Relaxed structures from a DFT study of interstitial Cr in GaAs (F-43m)

They can include metastable forms and reference structures, such as a clean host or a free molecule. Learned potentials proposed many of the starting structures, and made any amorphous part.

A periodic cell (As27CrGa27, charge +4, net moment 4 μB), relaxed in HSE06:
55
Lattice="-8.502 0 8.502 0 8.502 8.502 -8.502 8.502 0" pbc="T T T"
Ga -0.011 0.021 0.013
Ga -2.825 2.834 0.04
Ga -5.705 5.719 0.041
Ga -0.022 2.833 2.827
Ga -8.501 5.72 2.822
Ga -11.324 8.504 2.826
Ga -5.676 2.861 2.855
Ga -2.855 5.696 2.859
As -4.262 4.251 4.264
As -7.082 7.092 4.26
As -9.943 9.915 4.265
Ga -8.512 8.524 5.636
Ga -5.702 0.002 5.704
Ga -8.505 2.834 5.7
Ga -2.849 2.861 5.674
Ga -5.67 5.696 5.669
Ga -0.023 5.718 5.703
Ga -11.229 5.781 5.818
Ga -5.808 11.285 5.82
As -7.087 4.259 7.079
As -4.259 7.094 7.078
As -12.759 9.912 7.079
As -9.931 12.746 7.088
As -9.861 7.145 7.169
As -7.152 9.858 7.157
Ga -5.701 2.833 8.486
Ga -8.511 5.631 8.517
Ga -2.82 5.716 8.486
Ga -11.393 8.525 8.518
Ga -5.63 8.524 8.513
Ga -8.514 11.388 8.515
As -7.161 7.146 9.865
As -15.608 9.924 9.915
As -9.872 9.858 9.876
As -7.094 12.746 9.943
As -12.764 12.752 9.898
As -9.921 15.588 9.915
As -9.939 4.258 9.951
As -12.766 7.094 9.952
As -4.265 9.913 9.953
Ga -5.794 5.774 11.215
Ga -11.225 11.287 11.202
Ga -14.201 8.555 11.331
Ga -8.514 8.525 11.397
As -9.944 7.092 12.77
As -7.082 9.915 12.767
As -12.763 9.991 12.766
As -15.601 12.751 12.767
Cr -12.756 12.761 12.775
As -9.928 12.751 12.765
As -12.761 15.529 12.769
Ga -11.33 8.556 14.199
As -9.92 9.922 15.616
As -12.764 12.751 15.631
As -15.608 15.587 15.615

A periodic cell (As27CrGa27, charge +3, net moment 5 μB), relaxed in HSE06:
55
Lattice="-8.502 0 8.502 0 8.502 8.502 -8.502 8.502 0" pbc="T T T"
Ga -5.709 5.702 0.01
Ga -2.816 0.083 2.824
Ga -5.688 2.876 2.848
Ga -5.704 8.466 2.827
Ga -2.837 5.674 2.851
As -4.263 4.256 4.264
As -7.116 7.058 4.263
As -9.909 9.961 4.269
Ga -8.516 8.517 5.637
Ga -5.707 0.081 5.702
Ga -2.838 2.876 5.68
Ga -5.689 5.675 5.677
Ga -2.818 8.465 5.702
Ga -11.287 5.854 5.772
Ga -5.749 11.187 5.788
As -7.107 4.246 7.088
As -4.269 7.06 7.101
As -12.756 9.957 7.102
As -9.915 12.763 7.096
As -9.872 7.151 7.162
As -7.148 9.852 7.157
Ga -8.512 0.03 8.516
Ga -11.322 2.845 8.508
Ga -5.702 2.845 8.522
Ga -8.513 5.641 8.514
Ga -2.815 5.702 8.516
Ga -11.4 8.518 8.512
Ga -5.626 8.517 8.518
Ga -8.514 11.374 8.516
As -9.917 4.247 9.943
As -12.757 7.061 9.93
As -7.156 7.152 9.869
As -15.586 9.905 9.933
As -9.878 9.852 9.876
As -4.27 9.958 9.927
As -7.11 12.765 9.934
As -9.939 15.625 9.926
As -12.753 12.756 9.955
Ga -11.28 11.19 11.241
Ga -5.74 5.848 11.255
Ga -16.97 11.348 11.336
Ga -8.55 14.207 11.317
Ga -8.511 8.518 11.395
As -10.008 12.752 12.747
As -9.908 7.056 12.767
As -12.763 9.849 12.768
As -7.116 9.961 12.763
As -15.519 12.751 12.787
Cr -12.76 12.757 12.773
As -12.764 15.68 12.763
Ga -8.558 11.349 14.196
Ga -16.978 14.206 14.215
As -9.94 9.904 15.6
As -12.773 12.754 15.577
As -15.588 15.625 15.607

A periodic cell (As27CrGa27, charge +3, net moment 3 μB), relaxed in DD-RSH-CAM:
55
Lattice="-8.502 0 8.502 0 8.502 8.502 -8.502 8.502 0" pbc="T T T"
Ga -0.012 0.012 0.012
Ga -2.826 2.826 0.049
Ga -5.697 5.708 0.046
Ga -0.016 2.827 2.834
Ga -8.508 5.708 2.834
Ga -5.676 2.856 2.857
Ga -2.853 5.692 2.859
As -4.262 4.259 4.264
As -7.08 7.098 4.256
As -9.948 9.919 4.259
Ga -8.511 8.523 5.63
Ga -8.509 2.828 5.694
Ga -2.849 2.855 5.67
Ga -5.671 5.692 5.668
Ga -0.016 5.707 5.694
Ga -11.223 5.779 5.837
Ga -5.806 11.283 5.837
As -7.088 4.259 7.074
As -4.256 7.102 7.071
As -12.763 9.914 7.069
As -9.931 12.755 7.079
As -9.851 7.162 7.18
As -7.158 9.858 7.165
Ga -5.698 2.825 8.479
Ga -8.512 5.619 8.516
Ga -2.826 5.707 8.48
Ga -11.401 8.522 8.518
Ga -5.623 8.522 8.513
Ga -8.513 11.397 8.515
As -7.174 7.164 9.852
As -15.606 9.929 9.914
As -9.866 9.859 9.869
As -12.772 12.762 9.88
As -9.925 15.585 9.917
As -9.937 4.259 9.957
As -12.769 7.103 9.959
As -4.261 9.915 9.963
As -7.094 12.756 9.95
Ga -5.803 5.776 11.194
Ga -11.226 11.284 11.189
Ga -14.195 8.557 11.339
Ga -11.33 16.987 11.336
Ga -8.515 8.523 11.403
As -9.945 7.097 12.774
As -7.077 9.918 12.773
As -12.763 10.002 12.767
As -15.595 12.758 12.762
Cr -12.759 12.759 12.772
As -9.934 12.759 12.771
As -12.761 15.523 12.768
Ga -11.334 8.557 14.192
Ga -14.196 16.986 14.196
As -9.922 9.929 15.616
As -15.604 15.585 15.615
As -12.756 12.76 15.65

A periodic cell (As27CrGa27, charge +2, net moment 4 μB), relaxed in DD-RSH-CAM:
55
Lattice="-8.502 0 8.502 0 8.502 8.502 -8.502 8.502 0" pbc="T T T"
Ga -2.819 0.047 2.799
Ga -2.84 5.638 2.822
Ga -5.705 8.434 2.8
As -4.262 4.244 4.238
As -7.112 7.036 4.238
As -9.915 9.945 4.243
Ga -8.515 8.487 5.602
Ga -5.705 0.047 5.677
Ga -2.842 2.845 5.652
Ga -5.685 5.638 5.654
Ga -2.816 8.432 5.68
Ga -11.271 5.834 5.753
Ga -5.76 11.15 5.761
As -7.101 4.224 7.065
As -4.264 7.037 7.078
As -9.859 7.141 7.147
As -7.155 9.829 7.137
As -12.757 9.942 7.076
As -9.921 12.749 7.068
Ga -5.698 2.813 8.505
Ga -8.514 5.594 8.489
Ga -11.406 8.488 8.488
Ga -5.619 8.487 8.49
Ga -0.01 8.495 8.491
Ga -8.513 11.358 8.49
Ga -11.319 14.168 8.503
Ga -5.706 14.169 8.476
As -7.169 7.145 9.83
As -9.87 9.829 9.845
As -9.924 4.223 9.916
As -12.761 7.038 9.902
As -15.588 9.886 9.909
As -4.269 9.943 9.903
As -12.754 12.736 9.945
As -7.104 12.75 9.911
As -9.937 15.603 9.905
Ga -5.76 5.833 11.222
Ga -11.266 11.152 11.219
Ga -16.976 11.315 11.31
Ga -5.684 11.347 11.325
Ga -8.549 14.17 11.298
Ga -8.512 8.488 11.379
As -9.913 7.034 12.743
As -12.762 9.827 12.743
As -7.11 9.945 12.737
Cr -12.764 12.731 12.741
As -10.003 12.736 12.729
As -12.765 15.657 12.739
As -15.523 12.733 12.756
Ga -8.552 11.316 14.171
Ga -16.978 14.169 14.184
As -12.772 12.736 15.538
As -9.937 9.886 15.574
As -15.591 15.603 15.577
Ga -11.327 11.314 16.977

A periodic cell (As27CrGa27, charge +1, net moment 5 μB), relaxed in DD-RSH-CAM:
55
Lattice="-8.502 0 8.502 0 8.502 8.502 -8.502 8.502 0" pbc="T T T"
Ga -2.818 0.058 2.789
Ga -8.431 5.659 2.793
As -4.232 4.238 4.207
As -7.059 7.086 4.219
As -9.89 9.921 4.22
Ga -2.817 2.83 5.621
Ga -5.643 5.654 5.614
Ga -8.483 8.494 5.628
Ga -5.705 0.04 5.677
Ga -8.43 2.764 5.681
Ga -11.322 5.659 5.682
As -7.07 4.26 7.041
As -4.248 7.085 7.031
As -12.717 9.903 7.043
As -7.07 9.91 7.04
As -9.892 12.734 7.036
As -9.893 7.085 7.051
Ga -8.431 0.043 8.403
Ga -5.711 2.762 8.396
Ga -2.819 5.657 8.4
Ga -8.498 5.655 8.466
Ga -11.319 8.48 8.471
Ga -5.658 8.494 8.452
Ga -8.483 11.32 8.456
As -12.799 12.685 9.813
As -9.85 15.636 9.822
As -9.905 4.239 9.877
As -12.731 7.066 9.88
As -7.08 7.085 9.862
As -15.568 9.903 9.894
As -9.895 9.901 9.868
As -4.25 9.922 9.863
As -7.063 12.734 9.867
Ga -8.491 2.83 11.289
Ga -11.319 5.65 11.295
Ga -5.71 5.658 11.289
Ga -14.141 8.479 11.292
Ga -8.498 8.479 11.291
Ga -11.322 11.274 11.291
Ga -5.649 11.332 11.295
Cr -11.319 14.156 11.284
As -9.905 7.068 12.708
As -12.746 9.901 12.719
As -7.072 9.903 12.692
As -15.578 12.734 12.718
As -9.846 12.686 12.772
As -12.788 15.634 12.758
Ga -8.493 5.657 14.12
Ga -11.321 8.48 14.115
Ga -14.158 11.322 14.128
As -9.923 9.905 15.541
As -15.569 15.558 15.545
As -12.747 12.733 15.551
Ga -11.321 11.332 16.965
Ga -14.147 14.158 16.97

A periodic cell (As27CrGa27, net moment 4 μB), relaxed in DD-RSH-CAM with forces of up to 0.17 eV/Å left:
55
Lattice="-8.502 0 8.502 0 8.502 8.502 -8.502 8.502 0" pbc="T T T"
Ga -0.046 2.795 2.812
Ga -2.954 5.609 2.816
Ga -11.321 8.491 2.829
As -7.079 7.094 4.226
As -4.268 4.199 4.25
As -9.909 9.886 4.267
Ga -5.66 5.654 5.609
Ga -8.467 2.857 5.655
Ga -11.271 5.681 5.699
Ga -14.144 8.503 5.678
Ga -8.499 8.455 5.681
Ga -11.333 11.303 5.661
Ga -8.499 14.172 5.678
As -7.026 4.264 7.04
As -4.214 7.061 7.015
As -7.097 9.935 7.049
As -12.727 9.906 7.106
As -9.918 12.739 7.062
As -9.845 7.043 7.158
Ga -5.6 8.541 8.377
Ga -2.893 11.251 8.424
Ga -5.662 2.846 8.491
Ga -8.366 5.595 8.533
Ga -2.811 5.674 8.474
Ga -11.306 8.473 8.507
Ga -8.489 11.348 8.491
Ga -5.671 14.163 8.494
As -10.083 4.177 9.87
As -12.773 7.1 9.904
As -6.967 7.263 9.896
As -15.601 9.947 9.892
As -9.925 9.944 9.9
As -4.245 9.878 9.893
As -7.072 12.746 9.916
As -12.75 12.784 9.892
As -9.909 15.588 9.905
Cr -8.516 5.675 11.172
Ga -14.194 8.521 11.305
Ga -8.476 8.595 11.322
Ga -5.665 11.297 11.305
Ga -11.329 11.375 11.31
Ga -14.102 14.222 11.334
Ga -8.492 14.171 11.321
As -9.965 7.102 12.734
As -12.745 9.934 12.704
As -9.903 12.761 12.746
As -7.06 9.922 12.776
As -15.54 12.721 12.76
As -12.703 15.592 12.789
Ga -11.346 8.54 14.151
Ga -14.125 11.309 14.18
As -9.886 9.919 15.55
As -12.744 12.767 15.565
As -15.575 15.59 15.574
Ga -8.493 8.496 16.99

A periodic cell (As27CrGa27, charge +4, net moment 2 μB), relaxed in DD-RSH-CAM with forces of up to 0.11 eV/Å left:
55
Lattice="-8.502 0 8.502 0 8.502 8.502 -8.502 8.502 0" pbc="T T T"
Ga -0.011 0.023 0.014
Ga -2.823 2.825 0.013
Ga -5.708 5.722 0.016
Ga -2.823 0.021 2.823
Ga -0.018 2.823 2.817
Ga -8.501 5.732 2.81
Ga -5.671 2.86 2.859
Ga -2.852 5.683 2.854
As -4.262 4.258 4.264
As -7.08 7.091 4.268
As -9.941 9.932 4.266
Ga -8.517 8.519 5.626
Ga -5.701 0.02 5.704
Ga -8.508 2.823 5.71
Ga -2.853 2.861 5.67
Ga -5.672 5.683 5.675
Ga -0.022 5.73 5.714
Ga -11.215 5.834 5.809
Ga -5.833 11.232 5.822
As -7.082 4.254 7.088
As -4.26 7.087 7.082
As -12.762 9.935 7.087
As -9.935 12.75 7.092
As -9.842 7.167 7.19
As -7.169 9.836 7.176
Ga -5.701 2.826 8.513
Ga -8.513 5.609 8.516
Ga -2.817 5.721 8.509
Ga -11.409 8.518 8.512
Ga -5.614 8.517 8.518
Ga -8.513 11.389 8.515
As -7.183 7.17 9.842
As -9.944 4.253 9.942
As -12.765 7.087 9.948
As -9.854 9.835 9.858
As -15.607 9.92 9.922
As -4.263 9.936 9.944
As -7.09 12.75 9.939
As -9.924 15.607 9.922
As -12.755 12.747 9.968
Ga -5.811 5.828 11.219
Ga -11.198 11.232 11.201
Ga -14.202 8.534 11.326
Ga -8.509 8.517 11.409
As -9.946 7.09 12.764
As -7.085 9.933 12.766
As -12.762 9.985 12.769
As -15.576 12.746 12.773
Cr -12.757 12.741 12.773
As -9.954 12.747 12.763
As -12.763 15.555 12.767
Ga -11.326 8.534 14.205
As -9.92 9.92 15.611
As -12.771 12.746 15.562
As -15.606 15.608 15.61

A periodic cell (As27CrGa27, charge -2, net moment 2 μB), relaxed in DD-RSH-CAM with forces of up to 0.18 eV/Å left:
55
Lattice="-8.502 0 8.502 0 8.502 8.502 -8.502 8.502 0" pbc="T T T"
Ga -2.771 2.776 0.026
Ga -8.495 8.503 0.026
Ga -0.035 2.756 2.775
Ga -2.817 5.644 2.844
Ga -5.648 8.473 2.833
As -4.249 4.235 4.239
As -7.085 7.075 4.231
As -9.932 9.897 4.215
Ga -11.298 5.683 5.644
Ga -8.514 8.482 5.647
Ga -11.335 11.297 5.644
Ga -5.652 0.043 5.69
Ga -8.477 2.828 5.665
Ga -5.664 5.654 5.652
Ga -5.705 11.281 5.67
Ga -8.551 14.101 5.674
As -7.066 4.253 7.085
As -9.902 7.089 7.095
As -4.249 7.075 7.067
As -12.735 9.922 7.104
As -7.102 9.895 7.082
As -9.937 12.713 7.079
Ga -2.832 5.64 8.472
Ga -8.469 5.675 8.509
Ga -11.322 8.487 8.514
Ga -5.671 8.472 8.489
Ga -14.132 11.344 8.511
Ga -8.51 11.308 8.496
Ga -5.667 14.115 8.535
As -9.908 4.257 9.904
As -12.745 7.061 9.913
As -7.055 7.087 9.94
As -15.545 9.906 9.898
As -9.915 9.909 9.932
As -4.254 9.914 9.887
As -7.087 12.713 9.91
As -12.721 12.772 9.922
As -9.881 15.536 9.867
Ga -2.758 8.504 11.214
Ga -11.319 11.331 11.346
Ga -5.655 11.303 11.333
Ga -8.481 14.142 11.323
Ga -14.094 14.182 11.347
Ga -8.485 8.491 11.352
As -12.752 9.915 12.746
As -15.679 12.685 12.689
As -12.642 15.756 12.716
As -9.912 7.078 12.753
As -7.076 9.92 12.753
As -9.898 12.758 12.751
Cr -14.117 14.165 14.062
Ga -11.328 8.489 14.161
As -9.893 9.899 15.566
As -12.702 12.689 15.618
As -15.624 15.598 15.608

A periodic cell (As27CrGa27, charge -2, net moment 4 μB), relaxed in DD-RSH-CAM:
55
Lattice="-8.502 0 8.502 0 8.502 8.502 -8.502 8.502 0" pbc="T T T"
Ga -0.031 0.027 0.044
Ga -2.754 2.749 0.043
Ga -2.717 0.03 2.721
Ga -0.046 2.74 2.769
Ga -2.831 5.652 2.826
As -4.25 4.237 4.238
As -7.079 7.09 4.231
As -9.914 9.912 4.243
Ga -5.655 5.668 5.649
Ga -11.291 5.67 5.659
Ga -8.497 8.482 5.657
Ga -11.349 11.299 5.654
Ga -5.678 11.269 5.666
Ga -8.549 14.113 5.668
As -7.075 4.268 7.075
As -9.905 7.09 7.09
As -4.239 7.093 7.07
As -12.761 9.904 7.085
As -7.088 9.883 7.092
As -9.93 12.712 7.079
Ga -8.471 5.681 8.514
Ga -11.333 8.49 8.5
Ga -5.652 8.474 8.515
Ga -8.503 11.303 8.497
Ga -14.142 11.352 8.493
Ga -5.663 14.111 8.528
Ga -11.322 14.156 8.477
As -9.904 4.266 9.905
As -12.751 7.071 9.903
As -7.053 7.072 9.946
As -15.552 9.929 9.9
As -9.912 9.904 9.926
As -4.252 9.922 9.907
As -7.085 12.715 9.916
As -12.73 12.778 9.908
As -9.885 15.574 9.88
Ga -14.152 8.493 11.323
Ga -8.489 8.481 11.345
Ga -11.327 11.35 11.33
Ga -5.665 11.293 11.342
Ga -8.484 14.147 11.316
Ga -14.1 14.159 11.356
As -9.919 7.072 12.749
As -12.746 9.925 12.736
As -15.685 12.672 12.697
As -9.905 12.772 12.739
As -12.636 15.721 12.683
As -7.075 9.896 12.767
Ga -8.484 11.336 14.149
Cr -14.121 14.126 14.076
Ga -11.327 8.503 14.153
Ga -14.154 16.953 14.175
As -9.892 9.921 15.55
As -12.694 12.681 15.631
As -15.649 15.593 15.638

A periodic cell (As27CrGa27, charge -1, net moment 5 μB), relaxed in DD-RSH-CAM:
55
Lattice="-8.502 0 8.502 0 8.502 8.502 -8.502 8.502 0" pbc="T T T"
As -4.247 4.268 4.201
As -7.088 7.096 4.2
As -9.937 9.915 4.193
Ga -2.815 2.85 5.611
Ga -5.663 5.678 5.617
Ga -8.518 8.502 5.61
Ga -5.676 0.023 5.663
Ga -8.418 2.742 5.691
As -7.056 4.25 7.045
As -9.909 7.075 7.038
As -4.261 7.091 7.042
As -12.71 9.918 7.032
As -7.098 9.918 7.036
As -9.91 12.781 7.031
Ga -5.678 2.762 8.425
Ga -2.817 5.675 8.43
Ga -16.862 8.504 8.412
Ga -8.507 11.352 8.449
Ga -8.493 5.65 8.456
Ga -11.308 8.492 8.463
Ga -5.676 8.5 8.454
As -9.87 15.709 9.776
As -9.909 4.244 9.873
As -12.731 7.085 9.873
As -7.078 7.076 9.867
As -15.551 9.915 9.902
As -9.894 9.918 9.87
As -4.269 9.927 9.87
As -12.788 12.682 9.85
As -7.085 12.773 9.858
Ga -8.508 2.809 11.288
Ga -5.715 5.621 11.296
Ga -11.312 5.667 11.295
Ga -14.136 8.479 11.308
Ga -8.487 8.489 11.287
Ga -2.856 8.501 11.276
Ga -11.309 11.253 11.331
Ga -5.663 11.355 11.279
Cr -11.255 14.143 11.275
Ga -8.474 14.19 11.263
As -9.898 7.092 12.71
As -12.739 9.888 12.741
As -7.053 9.909 12.686
As -15.591 12.72 12.713
As -9.842 12.672 12.784
As -12.809 15.593 12.764
Ga -8.487 5.653 14.113
Ga -14.164 11.314 14.127
Ga -11.303 8.476 14.153
Ga -11.328 14.119 14.182
As -15.533 15.549 15.517
As -9.883 9.885 15.57
As -12.742 12.708 15.559
Ga -11.308 11.298 16.973
Ga -14.13 14.147 16.966

A periodic cell (As27CrGa27, charge +4, net moment 4 μB), relaxed in DD-RSH-CAM:
55
Lattice="-8.502 0 8.502 0 8.502 8.502 -8.502 8.502 0" pbc="T T T"
Ga -0.011 0.024 0.013
Ga -2.828 2.836 0.044
Ga -5.7 5.714 0.043
Ga -0.021 2.836 2.833
Ga -8.504 5.715 2.829
Ga -11.33 8.497 2.833
Ga -5.677 2.862 2.854
Ga -2.855 5.699 2.859
As -4.262 4.249 4.264
As -7.08 7.092 4.255
As -9.946 9.913 4.26
Ga -8.512 8.525 5.632
Ga -8.505 2.837 5.694
Ga -2.848 2.861 5.675
Ga -5.67 5.699 5.669
Ga -0.02 5.713 5.697
Ga -11.221 5.784 5.829
Ga -5.813 11.284 5.832
As -7.087 4.255 7.076
As -4.255 7.095 7.075
As -12.764 9.909 7.075
As -9.93 12.748 7.085
As -9.851 7.153 7.179
As -7.16 9.848 7.164
Ga -5.697 2.835 8.482
Ga -8.512 5.628 8.517
Ga -2.824 5.713 8.484
Ga -11.397 8.525 8.518
Ga -5.626 8.525 8.514
Ga -8.513 11.393 8.515
As -7.172 7.155 9.854
As -9.864 9.849 9.869
As -15.605 9.926 9.918
As -7.095 12.749 9.945
As -12.768 12.755 9.889
As -9.923 15.584 9.917
As -9.94 4.255 9.954
As -12.77 7.095 9.955
As -4.26 9.909 9.957
Ga -5.803 5.779 11.203
Ga -11.219 11.285 11.191
Ga -14.194 8.56 11.338
Ga -8.513 8.525 11.401
As -9.946 7.092 12.775
As -7.079 9.913 12.772
As -12.764 9.998 12.765
As -15.601 12.752 12.765
Cr -12.757 12.763 12.774
As -9.927 12.754 12.766
As -12.762 15.521 12.769
Ga -11.337 8.562 14.191
Ga -14.197 16.999 14.199
As -9.924 9.925 15.613
As -12.761 12.755 15.642
As -15.606 15.583 15.615

A periodic cell (As27CrGa27, charge +3, net moment 5 μB), relaxed in DD-RSH-CAM:
55
Lattice="-8.502 0 8.502 0 8.502 8.502 -8.502 8.502 0" pbc="T T T"
Ga -5.707 5.698 0.01
Ga -2.817 0.079 2.825
Ga -5.689 2.877 2.847
Ga -5.703 8.466 2.828
Ga -2.838 5.674 2.852
As -4.263 4.256 4.264
As -7.116 7.057 4.261
As -9.911 9.962 4.267
Ga -8.516 8.517 5.631
Ga -5.706 0.078 5.701
Ga -2.837 2.877 5.68
Ga -5.688 5.674 5.676
Ga -2.818 8.465 5.702
Ga -11.272 5.862 5.785
Ga -5.761 11.18 5.8
As -7.106 4.244 7.086
As -4.268 7.059 7.099
As -12.757 9.959 7.099
As -9.916 12.767 7.094
As -9.858 7.163 7.175
As -7.159 9.842 7.168
Ga -8.512 0.029 8.516
Ga -11.323 2.846 8.508
Ga -5.701 2.846 8.522
Ga -8.513 5.634 8.514
Ga -11.405 8.517 8.512
Ga -5.621 8.517 8.518
Ga -8.514 11.381 8.516
Ga -11.318 14.2 8.518
As -9.918 4.245 9.945
As -12.758 7.059 9.931
As -7.17 7.165 9.856
As -9.867 9.842 9.865
As -15.585 9.907 9.934
As -4.268 9.96 9.93
As -7.11 12.769 9.936
As -9.94 15.623 9.926
As -12.755 12.758 9.958
Ga -5.756 5.857 11.241
Ga -11.267 11.182 11.23
Ga -16.969 11.349 11.338
Ga -8.552 14.202 11.319
Ga -8.512 8.518 11.401
As -10.01 12.755 12.75
As -9.909 7.055 12.769
As -12.762 9.856 12.768
As -7.114 9.963 12.765
As -15.517 12.754 12.785
Cr -12.761 12.759 12.772
As -12.764 15.671 12.763
Ga -8.559 11.35 14.194
Ga -16.976 14.201 14.213
As -9.94 9.906 15.6
As -12.77 12.757 15.574
As -15.587 15.623 15.606

A periodic cell (As27CrGa27, charge +3, atomic moments summing to 2.7 μB), relaxed in HSE06:
55
Lattice="-8.502 0 8.502 0 8.502 8.502 -8.502 8.502 0" pbc="T T T"
Ga -0.01 0.004 0.012
Ga -2.826 2.83 0.03
Ga -5.701 5.713 0.033
Ga -0.016 2.828 2.828
Ga -8.506 5.716 2.826
Ga -5.673 2.86 2.857
Ga -2.855 5.682 2.857
As -4.261 4.262 4.265
As -7.076 7.094 4.258
As -9.947 9.928 4.26
Ga -8.512 8.52 5.627
Ga -8.512 2.829 5.699
Ga -2.852 2.858 5.673
Ga -5.67 5.681 5.671
Ga -0.018 5.71 5.698
Ga -11.227 5.785 5.819
Ga -5.811 11.273 5.821
As -7.087 4.257 7.079
As -4.253 7.096 7.073
As -12.765 9.926 7.077
As -9.935 12.762 7.086
As -9.855 7.16 7.175
As -7.16 9.856 7.165
Ga -5.699 2.829 8.494
Ga -8.511 5.619 8.516
Ga -2.826 5.71 8.494
Ga -11.402 8.52 8.518
Ga -5.621 8.518 8.513
Ga -8.513 11.396 8.514
As -9.939 4.257 9.949
As -7.166 7.16 9.86
As -15.611 9.928 9.913
As -9.863 9.858 9.868
As -12.764 12.756 9.912
As -7.091 12.76 9.945
As -9.927 15.593 9.921
As -12.771 7.096 9.956
As -4.26 9.927 9.954
Ga -5.796 5.776 11.215
Ga -11.223 11.275 11.203
Ga -14.204 8.55 11.328
Ga -11.33 16.999 11.331
Ga -8.514 8.519 11.406
As -9.949 7.093 12.774
As -7.08 9.929 12.771
As -12.764 9.993 12.766
Cr -12.755 12.747 12.778
As -15.591 12.756 12.766
As -9.937 12.758 12.766
As -12.761 15.529 12.77
Ga -11.328 8.552 14.2
Ga -14.199 17 14.2
As -9.917 9.926 15.619
As -12.765 12.757 15.62
As -15.602 15.592 15.607

A periodic cell (As27CrGa27, charge +2, atomic moments summing to 3.4 μB), relaxed in HSE06 with forces of up to 0.11 eV/Å left:
55
Lattice="-8.502 0 8.502 0 8.502 8.502 -8.502 8.502 0" pbc="T T T"
Ga -2.823 0.052 2.801
Ga -2.842 5.638 2.823
Ga -5.705 8.438 2.801
As -4.262 4.241 4.238
As -7.111 7.035 4.236
As -9.912 9.948 4.237
Ga -8.518 8.487 5.602
Ga -5.704 0.053 5.674
Ga -2.843 2.843 5.652
Ga -5.684 5.637 5.652
Ga -11.28 5.829 5.742
Ga -2.817 8.436 5.679
Ga -5.757 11.152 5.757
As -7.099 4.222 7.063
As -4.261 7.037 7.077
As -9.864 7.136 7.141
As -7.157 9.826 7.139
As -12.763 9.946 7.08
As -9.924 12.75 7.067
Ga -5.701 2.816 8.511
Ga -8.514 5.595 8.489
Ga -11.405 8.487 8.486
Ga -5.62 8.486 8.493
Ga -0.009 8.492 8.491
Ga -8.514 11.359 8.489
Ga -11.319 14.172 8.505
Ga -5.708 14.174 8.475
As -7.162 7.136 9.838
As -9.867 9.827 9.843
As -9.926 4.222 9.918
As -12.765 7.039 9.903
As -15.589 9.885 9.909
As -4.263 9.947 9.898
As -7.103 12.749 9.912
As -9.941 15.607 9.907
As -12.749 12.732 9.951
Ga -5.747 5.826 11.235
Ga -11.268 11.152 11.223
Ga -16.971 11.319 11.308
Ga -5.682 11.345 11.326
Ga -8.549 14.176 11.294
Ga -8.51 8.486 11.378
As -9.914 7.034 12.745
As -12.762 9.827 12.744
As -7.116 9.95 12.742
Cr -12.762 12.721 12.743
As -10.006 12.732 12.723
As -12.766 15.657 12.74
As -15.519 12.731 12.761
Ga -8.557 11.319 14.175
Ga -16.978 14.174 14.186
As -12.777 12.733 15.533
As -9.935 9.883 15.576
As -15.587 15.606 15.572
Ga -11.324 11.319 16.97

A periodic cell (As27CrGa27, charge +1, atomic moments summing to 3.9 μB), relaxed in HSE06:
55
Lattice="-8.502 0 8.502 0 8.502 8.502 -8.502 8.502 0" pbc="T T T"
Ga -2.818 0.057 2.788
Ga -8.433 5.658 2.792
As -4.232 4.238 4.207
As -7.06 7.085 4.219
As -9.891 9.92 4.218
Ga -2.817 2.83 5.621
Ga -5.644 5.655 5.614
Ga -8.484 8.495 5.628
Ga -5.704 0.039 5.675
Ga -8.433 2.767 5.679
Ga -11.323 5.658 5.68
As -7.07 4.257 7.04
As -4.247 7.084 7.032
As -12.719 9.903 7.043
As -7.069 9.91 7.041
As -9.892 12.734 7.036
As -9.894 7.084 7.05
Ga -8.433 0.043 8.403
Ga -5.71 2.764 8.398
Ga -2.819 5.657 8.402
Ga -8.497 5.655 8.465
Ga -11.319 8.481 8.47
Ga -5.657 8.495 8.453
Ga -8.484 11.321 8.456
As -12.795 12.688 9.817
As -9.853 15.633 9.826
As -9.905 4.239 9.877
As -12.732 7.067 9.879
As -7.079 7.083 9.863
As -15.567 9.903 9.892
As -9.895 9.902 9.868
As -4.25 9.922 9.864
As -7.064 12.734 9.868
Ga -8.49 2.829 11.289
Ga -11.319 5.651 11.294
Ga -5.708 5.657 11.289
Ga -14.142 8.479 11.292
Ga -8.498 8.48 11.291
Ga -11.322 11.276 11.291
Ga -5.65 11.333 11.295
Cr -11.318 14.156 11.283
As -9.904 7.068 12.709
As -12.745 9.902 12.718
As -7.072 9.903 12.693
As -15.577 12.734 12.718
As -9.85 12.69 12.768
As -12.784 15.63 12.755
Ga -8.493 5.657 14.12
Ga -11.322 8.48 14.116
Ga -14.158 11.322 14.128
As -9.922 9.905 15.541
As -15.569 15.558 15.544
As -12.747 12.734 15.551
Ga -11.321 11.332 16.966
Ga -14.147 14.158 16.97

A periodic cell (As27CrGa27, atomic moments summing to 3.3 μB), relaxed in HSE06 with forces of up to 0.11 eV/Å left:
55
Lattice="-8.502 0 8.502 0 8.502 8.502 -8.502 8.502 0" pbc="T T T"
Ga -0.072 2.763 2.834
Ga -2.936 5.595 2.84
As -7.077 7.09 4.224
As -4.281 4.211 4.276
As -9.935 9.878 4.282
Ga -5.675 5.659 5.632
Ga -8.474 2.865 5.667
Ga -11.284 5.686 5.687
Ga -14.148 8.51 5.687
Ga -8.501 8.47 5.661
Ga -11.343 11.314 5.68
Ga -8.502 14.167 5.684
As -4.208 7.062 7.015
As -7.094 9.94 7.035
As -7.05 4.276 7.054
As -9.865 7.074 7.117
As -12.741 9.914 7.124
As -9.922 12.743 7.078
Ga -5.591 8.553 8.362
Ga -2.88 11.266 8.423
Ga -5.676 2.858 8.5
Ga -8.399 5.668 8.499
Ga -2.825 5.674 8.492
Ga -11.303 8.482 8.508
Ga -8.489 11.343 8.491
As -12.752 7.081 9.907
As -6.9 7.311 9.947
As -15.603 9.934 9.905
As -9.907 9.934 9.909
As -4.252 9.898 9.883
As -7.072 12.749 9.912
As -12.753 12.778 9.913
As -9.916 15.59 9.911
As -10.113 4.117 9.95
Cr -8.416 5.587 10.965
Ga -14.18 8.506 11.299
Ga -2.843 8.497 11.325
Ga -8.445 8.59 11.336
Ga -5.661 11.313 11.313
Ga -11.321 11.363 11.316
Ga -14.112 14.224 11.346
Ga -8.495 14.17 11.32
As -9.912 7.066 12.701
As -12.741 9.92 12.704
As -9.904 12.762 12.748
As -7.057 9.942 12.789
As -15.588 12.727 12.752
As -12.717 15.596 12.794
Ga -11.319 8.516 14.121
Ga -14.131 11.321 14.153
As -9.892 9.91 15.545
As -12.744 12.763 15.557
As -15.577 15.588 15.582
Ga -8.5 8.498 16.993
Ga -14.164 14.162 16.992
